Calculated properties

the junction between CdSe and ZnxCd1−xTe (x = 0.75), pseudomorphic on ZnTe(001) was studied in HSE06 + SOC, where its electron barrier from the first layer into the second equals 1.18 eV, its hole barrier from the first layer into the second equals -0.842 eV, its computed first layer's gap equals 1.38 eV and its computed second layer's gap equals 1.71 eV.
Within r2SCAN+rVV10, a C11b TaNi2 (110)/face-centered cubic Au (111) junction is found to have a work of separation of 3.38 J/m², a shortest distance across of 2.56 Å and a contact potential of -0.342 eV.
the Ir (111)/Bi2O3 (010) interface was studied in r2SCAN+rVV10 (remark: this method failed a lab check: a work of adhesion's change between two substrates), where its work of separation equals 1.07 J/m², its work of adhesion (at most twice the metal's surface energy) equals 1.07 J/m² and its contact angle equals 129 degrees.
Within r2SCAN+rVV10, Pm-3m ErMg(100) on Fm-3m PtIn2(111), fit 3 is found to have a work of separation of 2.68 J/m², a shortest distance across of 2.89 Å and a contact potential of -1.18 eV.
Within r2SCAN+rVV10, Pnma SrHfO3(001) on P42/mnm CoF2(100) is found to have a work of separation of 2.05 J/m², a shortest distance across of 1.87 Å and an interface dipole of -0.978 eV.
Within r2SCAN meta-GGA, CuGa3P2Se2 (P-4m2) is found to have a bulk modulus of 79 GPa.
Within r2SCAN meta-GGA, Lu3Zr on amorphous ZrO2 (remark: a learned potential made the glass) is found to have a work function of the parted electrode of 3.17 eV and a unrelaxed work of separation of 4.80 J/m².
the Cu (001)/SnO2 (110) interface was studied in r2SCAN+rVV10 (remark: this method failed a lab check: a work of adhesion's change between two substrates), where its work of separation equals 1.78 J/m², its work of adhesion (at most twice the metal's surface energy) equals 1.78 J/m² and its contact angle equals 96.7 degrees.
Within r2SCAN+rVV10, a cubic TbNiSb (110)/orthorhombic CaSO4 (100) junction is found to have a work of separation of 0.998 J/m², a shortest distance across of 2.31 Å and an interface dipole of 0.149 eV.
face-centered cubic Al (111) on top of trigonal Li2ZrF6 (10-11), lattice match 4 was studied in r2SCAN+rVV10 with HSE06 band edges (remark: this method failed a lab check: a barrier's change between two metals on one substrate), where its electron barrier equals 0.727 eV and its hole barrier equals 8.26 eV.
Within r2SCAN meta-GGA, Mg3Sn on amorphous HfO2 (remark: a learned potential made the glass; this method failed a lab check: effective work function on HfO₂) is found to have an effective work function of 3.26 eV.
Within r2SCAN+rVV10, a cubic Laves phase YRh2 (111)/trigonal CaMg2N2 (0001) junction (remark: this method failed a lab check: work of separation) is found to have a work of separation of 2.04 J/m².
the cubic NaCl (100)/t-ZrO2 (100) interface, lattice match 2 was studied in r2SCAN+rVV10 with HSE06 band edges, where its valence offset (film less substrate) equals -0.635 eV and its conduction offset (film less substrate) equals 0.358 eV.
Within r2SCAN+rVV10 with HSE06 band edges, the trigonal HfS2 (0001)/wurtzite-stannite Cu2MgSiS4 (010) interface is found to have a valence offset (film less substrate) of -0.931 eV and a conduction offset (film less substrate) of -2.19 eV.
face-centered cubic Pt (100) on top of orthorhombic Sb2Se3 (100) was studied in r2SCAN+rVV10 with HSE06 band edges (remark: this method failed a lab check: a barrier's change between two metals on one substrate), where its electron barrier equals 1.12 eV and its hole barrier equals 0.221 eV.
CoSi2 on ZnSe(001) was studied in r2SCAN meta-GGA, where its interface energy equals 1.56 J/m².
Within r2SCAN meta-GGA, Re on InGaAs2 (001) is found to have an interface energy of 1.40 J/m².
the orthorhombic BaPdS2 (110)/rhombohedral GeSb2Te4 (0001) interface was studied in r2SCAN+rVV10 with HSE06 band edges, where its valence offset (film less substrate) equals -0.389 eV and its conduction offset (film less substrate) equals 0.586 eV.
Within r2SCAN+rVV10, P63/mmc Zn(0001) on Pm-3m MgAu(111) is found to have a work of separation of 1.66 J/m², a shortest distance across of 2.60 Å and a contact potential of -0.0692 eV.
Within r2SCAN meta-GGA, Nb2CP MAX phase is found to have a formation energy of -0.9 eV/atom.
an orthorhombic IrGe (001)/A-Nd2O3 (01-11) junction was studied in r2SCAN+rVV10, where its shortest distance across equals 1.89 Å and its interface dipole equals 1.69 eV.
Within r2SCAN+rVV10 with HSE06 band edges, hexagonal YB2 (10-11) on top of tetragonal Na2HgO2 (110), lattice match 4 (remark: this method failed a lab check: a barrier's change between two metals on one substrate) is found to have an electron barrier of -0.0834 eV and a hole barrier of 2.87 eV.
When MgGeN2 (Pna21) is measured, the band gap is 4.28 eV (film, optical transmittance). orthorhombic MgGeN2 (Pna21) was studied in DD-r2SCANH with spin-orbit coupling, where its computed band gap equals 5.0 eV.
the junction between β-AlGaO3 and β-(AlxGa1−x)2O3 (x = 0.25), pseudomorphic on β-AlGaO3(010) was studied in a dielectric-dependent hybrid + SOC, where its electron barrier from the first layer into the second equals -0.645 eV, its computed first layer's gap equals 6.41 eV and its computed second layer's gap equals 5.67 eV.